DFT results

Formula  Symmetry  Functional  Remark  Enthalpy of formation [eV atom⁻¹]  experiment
Al4 Cu2 Rh1  Cmmm  PBEsol  -  -0.50  -
Ga2 Mo1 V1 Zr2  P-4m2  PET-OMat-S (machine-learned potential)  -  -0.40  -
InGa4N2As3  R3m  r2SCAN  -  -0.20  -
Be3 Cd1 Se2 Te2  Fmm2  r2SCAN  -  -0.61  -
Ga1 Nb1 Ru3 Ti1  Amm2  PBEsol  -  -0.54  -
TiCu4  I4/m  HSE06  -  -0.04  TiCu4 (Pnma): formation enthalpy = -27.65 kJ/mol (calorimetry)
Te6 Ti1 Zr2  R-3  HSE06  doubtful: it includes the strain energy of another functional's geometry  -0.98  -
YW2B6  P6/mmm  HSE06  doubtful: it includes the strain energy of another functional's geometry  -0.30  -